{"compound": "HfSn2SiO8", "space_group": "Cmmm", "system": "+1.5% biaxial strain in the (001) plane", "method": "PBE", "CBM effective mass [m_e]": 0.27}
{"compound": "trigonal GaAl2Sb3", "space_group": "P3m1", "method": "PBE", "calculated Eg [eV]": 0.37}
{"compound": "trigonal Cd6SSe4Te", "space_group": "P3m1", "method": "Stillinger-Weber (force field)", "mean atomic volume [A^3/atom]": 28.1}
{"compound": "monoclinic Ca2TiPtO6", "space_group": "C2/m", "method": "MACE-MPA-0+D3(BJ) (machine-learned potential)", "lowest zone-center optical phonon frequency (negative if imaginary) [1/cm]": -177.4}
{"compound": "monoclinic PtSTe", "space_group": "P2/m", "system": "Pm order with 67% unlike pairs", "method": "PBE+D3(BJ)", "calculated density [g/cm3]": 9.267, "mean NN distance [Å]": 2.491}
{"compound": "NaYbS2", "space_group": "R-3m", "system": "on the lattice of NaYbSe2", "method": "HSEsol", "remark": "4f levels left out", "calculated Eg [eV]": 3.50, "measured": "unstrained NaYbS2 (R-3m): optical gap = 2.7 eV (roughly, at an unstated temperature, by optical absorption)"}
{"compound": "rhombohedral Li7TaO6", "space_group": "R3", "system": "on the lattice of Li7BiO6", "method": "PBEsol", "directionally averaged hole effective mass (harmonic mean) [m_e]": 1.203}
{"compound": "rhombohedral aluminium chloride", "space_group": "R-3", "method": "LDA", "remark": "doubtful", "CBM effective mass [m_e]": 0.47}
{"compound": "WMoS3Se", "space_group": "P3m1", "system": "+6.75% shear strain between [1-100] and [11-20]", "method": "GFN1-xTB (tight binding)", "energy difference ΔE with respect to the unstrained lattice [meV/atom]": 17.19, "shearing stress [GPa]": 4.587}
{"compound": "TiTa3O8", "space_group": "P2/m", "method": "PBEsol", "⟨d⟩ from the Ta site to its 6 NNs [Å]": 2.033}
{"compound": "tetragonal FeCo2PdNi4", "space_group": "P-4m2", "method": "PBEsol", "mean density of states in a window of roughly ±0.2 eV centred on EF [states/eV per atom]": 1.105, "spin polarization near the Fermi level [%]": -70.02, "largest local magnetic moment (spin contribution) [Bohr magnetons]": 2.638}
{"compound": "InSbSeTe2", "system": "2D form", "method": "r²SCAN", "mean NN distance [Å]": 2.934, "thickness d from the bottommost to the topmost atom [Å]": 6.786, "lattice parameter a [Å]": 4.208, "⟨d⟩ from the In site to its 6 NNs [Å]": 2.931}
{"compound": "HgClI", "space_group": "P-4m2", "system": "+4.5% shear strain between [100] and [001]", "method": "PBEsol+D3", "CBM effective mass [m_e]": 0.21}
{"compound": "cubic MoAu7", "space_group": "Fm-3m", "method": "PET-OMat-S (machine-learned potential)", "polycrystalline shear modulus in the Voigt-Reuss-Hill approximation [GPa]": 15.11, "Hill-averaged Young's modulus [GPa]": 43.65, "elastic stiffness c11 [GPa]": 143.9, "elastic stiffness c12 [GPa]": 123.6, "elastic stiffness c44 [GPa]": 19.74, "Poisson's ratio (Voigt–Reuss–Hill average)": 0.444}
{"compound": "CoPt3GeSi3", "space_group": "Pm", "system": "at 8 GPa", "method": "PBE", "lattice parameter a [Å]": 5.445, "unit-cell parameter b [Å]": 3.507, "unit-cell parameter c [Å]": 5.928, "calculated density [g/cm3]": 11.75, "mean NN distance [Å]": 2.377, "shortest bond length from Pt to its first coordination sphere [Å]": 2.402}
{"compound": "WPtS2Se2", "space_group": "Imm2", "method": "PBE", "mean density of states in a window of roughly ±0.4 eV centred on EF [states/eV per atom]": 0.487}
{"compound": "orthorhombic TiMoCoAl", "space_group": "Pmmm", "system": "+1.5% biaxial strain in the (010) plane", "method": "EAM (force field)", "remark": "doubtful: it relaxed to a cell whose proportions differ from the given one's by over 8%", "energy difference ΔE with respect to the unstrained lattice [meV/atom]": 4.408, "mean in-plane stress σ∥ (positive = tensile) [GPa]": 2.945}
{"compound": "TaNbP2", "space_group": "Imm2", "system": "+3% biaxial strain in the (100) plane", "method": "PET-OMat-S+D3(BJ) (machine-learned potential)", "remark": "without LO-TO splitting", "top zone-centre optical mode [1/cm]": 381}
{"compound": "Li2InGaO4", "space_group": "C2/m", "method": "r2SCAN+D3(BJ)-ATM", "mean atomic volume [A^3/atom]": 9.8}
{"compound": "orthorhombic Ru3NiSi8", "space_group": "Cmmm", "system": "at 5 GPa", "method": "PET-OMAD-S (machine-learned potential)", "mean atomic volume [A^3/atom]": 13.8}
{"compound": "trigonal HfMoCN", "space_group": "P3m1", "method": "PBE", "mean atomic volume [A^3/atom]": 11.3}
{"compound": "rhombohedral ordered Ga0.5Al0.5Sb", "space_group": "R3m", "method": "LDA", "incompressibility [GPa]": 56}
{"compound": "orthorhombic ordered Ti0.5Hf0.5O2", "space_group": "Cmmm", "system": "-1.6% biaxial strain in the (001) plane", "method": "GLLB-SC", "remark": "doubtful", "CBM effective mass [m_e]": 1.24}
{"compound": "orthorhombic TiMo2", "space_group": "Fmmm", "system": "+1% biaxial strain in the (010) plane", "method": "EAM (force field)", "mean atomic volume [A^3/atom]": 16.4}
{"compound": "RuCoP3", "space_group": "P-4c2", "method": "PBE", "net spin moment [μB per atom]": 0.00}
{"compound": "tetragonal HfTiZr2O8", "space_group": "I-42m", "method": "r²SCAN", "calculated Eg [eV]": 3.91}
{"compound": "rhombohedral CdCu3SnSiO8", "space_group": "R3m", "method": "vdW-DF2", "mean atomic volume [A^3/atom]": 12.6}
{"compound": "cubic disodium oxide", "space_group": "Pn-3m", "system": "at 2 GPa", "method": "r²SCAN", "lattice parameter a [Å]": 4.902, "calculated density [g/cm3]": 1.747, "mean NN distance [Å]": 2.123, "⟨d⟩ from the Na site to its 2 NNs [Å]": 2.123, "measured": "Na2O (Fm-3m) at ambient pressure: density = 2.395 g/cm³"}
{"compound": "monoclinic In2GeSiO7", "space_group": "Cm", "method": "MACE-MPA-0 (machine-learned potential)", "polycrystalline shear modulus in the Voigt-Reuss-Hill approximation [GPa]": 51.88, "Hill-averaged Young's modulus [GPa]": 137.3, "Poisson's ratio (Voigt–Reuss–Hill average)": 0.323, "isotropic aggregate VP [km s⁻¹]": 6.202, "transverse sound velocity vt of the polycrystalline aggregate [km s⁻¹]": 3.172, "θD from the mean sound velocity [K]": 450.5}
{"compound": "Sc2YBN4", "space_group": "P3m1", "system": "at 8 GPa", "method": "SevenNet-l3i5 (machine-learned potential)", "mean atomic volume [A^3/atom]": 13.0}
{"compound": "orthorhombic ordered GaP0.25As0.75", "space_group": "Amm2", "system": "-1.5% biaxial strain in the (001) plane", "method": "PET-OMat-S (machine-learned potential)", "mean atomic volume [A^3/atom]": 22.7}
{"compound": "trigonal ordered Ga0.5Al0.5N", "space_group": "P3m1", "system": "+2% biaxial strain in the (0001) plane", "method": "PET-OMAD-S+D3(BJ) (machine-learned potential)", "mean atomic volume [A^3/atom]": 11.0}